Computed values

Mg14GaAl [Amm2] by DFT-r2SCAN => atomic volume 21.6 Å³/atom
CsRb2K(TeO3)2 [P321, No. 150] by DFT-r2SCAN => atomic volume 23.6 Å³/atom
Ca4Cu3Ga [Pmm2] by DFT-r2SCAN => atomic volume 24.4 Å³/atom
CsDyMgTe3 [Cmcm, No. 63] by r²SCAN+rVV10 => atomic volume 36.9 Å³/atom
Ca7Ge6 [Pnma, No. 62] by DFT-r2SCAN => atomic volume 25.6 Å³/atom; vs lab value: volume = 25.75 Å³/atom (diffraction)
La2MgIn2 [C2/m, No. 12] by DFT-r2SCAN => atomic volume 30.4 Å³/atom
Ba2RhIr3O12 [C2, No. 5] by DFT-r2SCAN => atomic volume 13.7 Å³/atom
Sb2(SO4)3 [R-3] by DFT-r2SCAN => atomic volume 15.8 Å³/atom; vs lab value: Sb2(SO4)3 (P21/c): volume = 12.96 Å³/atom (diffraction)
SrCaGa2Al2 [P-3m1, No. 164] by DFT-r2SCAN => atomic volume 25.1 Å³/atom
Ca2HfPt4Si3 [P-4m2, No. 115] by DFT-r2SCAN => atomic volume 18.4 Å³/atom
iron digermanide [P4/mmm, No. 123] by DFT-r2SCAN => atomic volume 15.3 Å³/atom
C23H32O6 [P1] by r²SCAN+rVV10 => atomic volume 7.9 Å³/atom
VNiRuAl [F-43m, No. 216] by DFT-r2SCAN => atomic volume 12.8 Å³/atom
Gd211 [Pnma, No. 62] by DFT-r2SCAN => atomic volume 14.1 Å³/atom; vs lab value: volume = 14.16 Å³/atom (diffraction)
CaHAt2 [P-1, No. 2] by r²SCAN+rVV10 => atomic volume 35.3 Å³/atom
Sr3RhSn2 [Pnma] by DFT-r2SCAN => atomic volume 32.9 Å³/atom
Fr2Zn3I8 [Cm, No. 8] by r²SCAN+rVV10 => atomic volume 40.8 Å³/atom
Ni7Si2P5 [Pbcn] by DFT-r2SCAN => atomic volume 12.2 Å³/atom
C8H16Au2N8Ni [C2/m, No. 12] by r²SCAN+rVV10 => atomic volume 10.2 Å³/atom; vs lab value: volume = 10.92 Å³/atom (193 K, diffraction)
Hf2MnFe [Fm-3m, No. 225] by DFT-r2SCAN => atomic volume 17.1 Å³/atom
BaMnFeF7 [Cc, No. 9] by r²SCAN+U => atomic volume 13.5 Å³/atom; vs lab value: BaMnFeF7 (P21/c): volume = 13.90 Å³/atom (diffraction)
NiCuSi [P21/m, No. 11] by DFT-r2SCAN => atomic volume 11.7 Å³/atom
Tm2Co7B3 [P6/mmm, No. 191] by DFT-r2SCAN => atomic volume 11.3 Å³/atom
Ag6InF12 [R-3] by DFT-r2SCAN => atomic volume 14.8 Å³/atom
La5PtTe2 [Pbam, No. 55] by r²SCAN+rVV10 => atomic volume 31.2 Å³/atom
C15 CaAl2 [Fd-3m] by DFT-r2SCAN => atomic volume 21.2 Å³/atom; vs lab value: volume = 21.49 Å³/atom (diffraction)
La12ZrIn3 [P4/mmm, No. 123] by DFT-r2SCAN => atomic volume 32.8 Å³/atom
C13H8Cl2O [C2/c, No. 15] by r²SCAN+rVV10 => atomic volume 10.8 Å³/atom; vs lab value: volume = 11.37 Å³/atom (164 K, diffraction)
Eu(H2PO4)2·H2O [P-1, No. 2] by r²SCAN+rVV10 => atomic volume 10.9 Å³/atom
W2FeB2 [P4/mbm, No. 127] by DFT-r2SCAN => atomic volume 10.5 Å³/atom
NaMgAuTe2 [P2/c, No. 13] by r²SCAN+rVV10 => atomic volume 28.7 Å³/atom
Ba2PbCeO6 [R-3] by DFT-r2SCAN => atomic volume 16.4 Å³/atom